We ran r²SCAN+rVV10 with HSE06 band edges on F on O's site in C12H10Cl2CsN2O4 (P-1) (site 2i at 0.18 0.35 0.86, in equilibrium with the phases into which the crystal would decompose) (remark: further charges may be stable) and found that its formation energy with Fermi level in mid gap is 0.35 eV.
We ran r²SCAN+rVV10 on NpHg₂AgO₆ (P1̄, no. 2) and found that its field gradient Vzz (Hg) is -55.7 ×10²¹ V/m², its field gradient's asymmetry (Hg) is 0.16, its quadrupole coupling size (Hg) is 521 MHz and its highest NQR line (Hg) is 262 MHz.
We ran r²SCAN + SOC on MnAg₃Na₃Cl₈ (R3̄m, no. 166) and found that its orbital moments (spins along [110], Mn) is 0.005 μB and its orbital moments (spins along [1 −1 −0.42], Mn) is 0.005 μB.
When a substitutional W impurity at the Nb site in indium orthoniobate (C2/m, no. 12) is calculated with r²SCAN with HSE06 band edges (remark: further charges may be stable), the transition level below conduction band (+1/0) is 0.95 eV.
We ran r²SCAN+rVV10 on the Cr(110)/B-terminated CuAl2-structured Mo₂B(001) interface (remark: this method failed its lab check) and found that its contact angle is 60 degrees.
When a neutral W vacancy in Ba3WN4 (Pbca) (W-rich) is calculated with DFT (r2SCAN), the unrelaxed formation energy is 14.16 eV.
We ran DFT (r2SCAN) on Ir₂TaTiY (I4̄m2, no. 119) and found that its quadrupole coupling size (Ir) is 365 MHz and its highest NQR line (Ir) is 185 MHz.
When AlGaCu₆ (Pmm2, no. 25) is calculated with DFT (r2SCAN), the width of hyperbolic range is 0.00 eV.
When Pt₂Co₂V₃ (Cmmm, no. 65) is calculated with DFT (r2SCAN), the plasma frequency is 3.53 eV, the rms Fermi velocity is 2.90 ×10⁵ m/s, the resistivity times mean free path is 12.6 ×10⁻¹⁶ Ω m², the lowest plasma frequency is 2.22 eV, the highest plasma frequency is 4.83 eV and the resistivity times mean free path along best axis is 7.08 ×10⁻¹⁶ Ω m².
When a film of cubic YIr₂(111) on trigonal Ge₂As₂Te₅(0001) is calculated with r²SCAN+rVV10, the interface dipole is -0.35 eV.
We ran hybrid DFT (HSE06) on a substitutional La impurity at the Al site next to a substitutional Cl impurity at the O site in corundum (aluminum(III) oxide) (remark: Cl_O–La_Al(-1) is lower with its parts further apart; the host may rearrange around Cl_O–La_Al(-1); the host may rearrange around Cl_O(-1)) and found that its binding energy (positive if they attract) (Cl_O(-1) + La_Al(0) → Cl_O–La_Al(-1)) is 0.50 eV.
We ran DFT (r2SCAN) on MgScY₂ (Cmmm, no. 65) and found that its field gradient Vzz (Mg) is -0.29 ×10²¹ V/m², its field gradient's asymmetry (Mg) is 0.86, its quadrupole coupling size (Mg) is 1.41 MHz and its highest NQR line (Mg) is 0.380 MHz.
We ran HSE06+D3 on delafossite copper(I) ferrite and found that its volume is 11 Å³ per atom. As measured, it has a volume of 11.41 Å³/atom (diffraction).
When NpLi₃Cl₈ (R3̄m, no. 166) is calculated with r²SCAN+rVV10, the net moment is 0.2 μB per atom.
We ran HSE06 + SOC on holes in K2PdS2 (Immm) and found that its Seebeck coefficient at 900 K (doping 1e+18 per cm³) is 831 μV/K, its Seebeck coefficient at 900 K (doping 1e+19 per cm³) is 632 μV/K, its Seebeck coefficient at 900 K (doping 1e+20 per cm³) is 434 μV/K and its Seebeck coefficient at 900 K (doping 1e+21 per cm³) is 238 μV/K.
We ran DFT (r2SCAN) on Pt₆Ba₂GeSb (R3̄m, no. 166) and found that its field gradient Vzz (Pt) is 20.6 ×10²¹ V/m² and its field gradient's asymmetry (Pt) is 0.77.